* tetragonal Al$_{2}$CTe (P-4m2, no. 115): RPA@r2SCAN energy of formation -0.22 eV per atom
* cubic Cs$_{2}$Te (Fm-3m, no. 225): AM05 energy of formation -1.02 eV per atom [measured: Cs2Te (Pnma): formation enthalpy = -361.42 kJ/mol (solution calorimetry)]
* monoclinic Ti$_{3}$Mo$_{2}$WB$_{6}$ (C2, no. 5): MACE-MPA-0 (machine-learned potential) bulk modulus 298 GPa
* BaSr2Cd (I4/mmm), on the lattice of BaSr2Zn: PBEsol theoretical band gap 0.00 eV
* orthorhombic AgTaWMo (Pmmm, no. 47): r2SCAN theoretical band gap 0.00 eV
* tetragonal K$_{2}$HfBrI$_{5}$ (I4mm, no. 107): r2SCAN (remark: doubtful) mean electron mass 1.07 electron masses
* CuBS2 (I-42d), +1% uniaxial strain along [110], other dimensions held: PBEsol theoretical band gap 1.60 eV [measured: unstrained CuBS2 (I-42d): band gap = 3.61 eV (powder, UV-Vis diffuse reflectance)]
* monoclinic RhInO$_{4}$ (P2$_{1}$/c, no. 14): r2SCAN theoretical band gap 0.00 eV
* tetragonal FeMn$_{4}$ (I4/m, no. 87): TM (remark: not the ground state; doubtful) energy of formation 0.12 eV per atom
* rhombohedral LiScSn$_{2}$O$_{6}$ (R3, no. 146): r2SCAN (remark: without LO-TO splitting) top optical phonon 702 cm⁻¹
* tetragonal Y$_{2}$AgAu$_{3}$In$_{2}$ (P-4m2, no. 115): PET-MAD-S 1.6 (machine-learned potential) transverse speed of sound in a polycrystal 1.248 km/s, elastic Debye temperature 152.1 K
* orthorhombic Ti$_{4}$TaV$_{3}$Mn$_{2}$ (Amm2, no. 38), +3% uniaxial strain along [100]: PET-OMAD-S (machine-learned potential) lowest optical phonon at the zone centre (negative if imaginary) 28.71 cm⁻¹
* tetragonal Cu$_{2}$FeCl$_{4}$ (I-42m, no. 121): r2SCAN+rVV10 hole mass (harmonic mean over directions) 2.870 m_e, largest spin moment on one atom 3.426 μB
* tetragonal LaTiRh$_{2}$Zn (I-4m2, no. 119), on the lattice of LaTiPt2Zn: HSE06 (remark: without LO-TO splitting) top optical phonon 230 cm⁻¹
* tetragonal W$_{2}$NbIr (P4$_{2}$/mmc, no. 131), on the lattice of Ta2NbIr: HSE06 theoretical band gap 0.00 eV
* tetragonal MgCu$_{2}$SnSe$_{4}$ (I-4, no. 82), +3% shear strain between [110] and [001]: PBEsol (remark: without LO-TO splitting) top optical phonon 281 cm⁻¹
* tetragonal Ca$_{4}$CoCuAg$_{2}$N$_{2}$ (I4/mmm, no. 139): SevenNet-l3i5 (machine-learned potential) (remark: without LO-TO splitting) top optical phonon 762 cm⁻¹
* InGa3Te2S2 (P3m1), +2.25% shear strain between [1-100] and [11-20]: rVV10 (remark: without LO-TO splitting) top optical phonon 275 cm⁻¹
* 3R-MoSe$_{2}$: LDA theoretical band gap 0.89 eV [measured: MoSe2 (R3m): optical gap = 1.54 eV (nanostructure, 1 layer, photoluminescence)]
* tetragonal ordered Al$_{0.5}$Ga$_{0.5}$N (P4/nmm, no. 129), 2 + 2 superlattice: r2SCAN density 5.858 g/cm³, mean distance to the nearest neighbour 2.026 Å, lattice constant a 2.921 Å, lattice constant c 8.288 Å, mean distance from Al to its 6 nearest neighbours 2.051 Å, mean distance from Ga to its 6 nearest neighbours 2.084 Å
* VAgGa2 (P4/mmm): PET-OMAD-S (machine-learned potential) shear modulus (Hill average) 19.13 GPa, Young's modulus (Hill average) 54.37 GPa, elastic constant C11 213.3 GPa, elastic constant C12 59.18 GPa, elastic constant C13 96.20 GPa, elastic constant C33 124.3 GPa
* MgBiSbF12 (P1), +3% biaxial strain in the (001) plane: rVV10 lowest optical phonon at the zone centre (negative if imaginary) 66.44 cm⁻¹
* Cs3Li3Sb2 (R-3m): HSE06 theoretical band gap 1.67 eV
* CrB-type HfAl: PBEsol (remark: without LO-TO splitting) top optical phonon 400 cm⁻¹